Computed values

- CsNiO2 (C2/c): r2SCAN+U calculated density 4.56 g/cc
- Li2ZnBe2Se4 (P-4m2): r2SCANh computed E<sub>g</sub>^dir 3.36 eV, calculated density 4.17 g/cc
- Eu<sub>3</sub>CaSe<sub>4</sub> (Cmmm): r2SCAN+rVV10 ΔH<sub>f</sub> -2.34 eV per atom
- VBi<sub>2</sub>O<sub>5</sub> (I4mm): r2SCAN+U largest atomic magnetic moment 0.70 μB, magnetisation μ<sub>0M</sub> 0.00 T, energy of the lowest non-ferromagnetic order relative to the ferromagnetic state -23 meV per magnetic atom
- MnN<sub>2</sub>H<sub>6</sub>I<sub>2</sub> (Pbam): r2SCAN+rVV10 net magnetic moment μ 0.00 μB/atom
- Li6PdBr6Cl2 (Fm-3m): r2SCAN meta-GGA net magnetic moment μ 0.00 μB/atom
- NiK<sub>2</sub>As<sub>2</sub> (Cmcm): DFT (PBE) average volume per atom 26.3 Å3/atom; vs measured: volume 26.32 Å³/atom (diffraction)
- Co<sub>2</sub>CaSbO<sub>6</sub> (R3): r2SCAN meta-GGA ΔH<sub>f</sub> -1.77 eV per atom
- SnBeTl<sub>2</sub>Te<sub>4</sub> (I-42m): HSE06 hybrid DFT computed bandgap energy 1.05 eV
- CoLiRb<sub>2</sub>F<sub>6</sub> (P6<sub>3</sub>mc): r2SCAN+U calculated density 4.14 g/cc, formation energy with respect to competing phases 11 meV atom⁻¹
- Os<sub>3</sub>Hf (Pm-3m): r2SCAN meta-GGA net magnetic moment μ 0.00 μB/atom
- SnLi<sub>2</sub>TeI<sub>2</sub> (I4/mmm): r2SCAN+rVV10 average volume per atom 29.2 Å3/atom
- Be<sub>2</sub>RhMn (Fm-3m): DFT (PBE) average volume per atom 10.5 Å3/atom
- KRh2Te2 (I4/mmm): r2SCAN+rVV10 net magnetic moment μ 0.00 μB/atom
- CoCu<sub>3</sub>K<sub>2</sub>S<sub>4</sub> (C222): r2SCAN meta-GGA computed bandgap energy 0.00 eV
- K<sub>2</sub>CsP (Fm-3m): DD-RSH-CAM with spin-orbit coupling computed bandgap energy 2.38 eV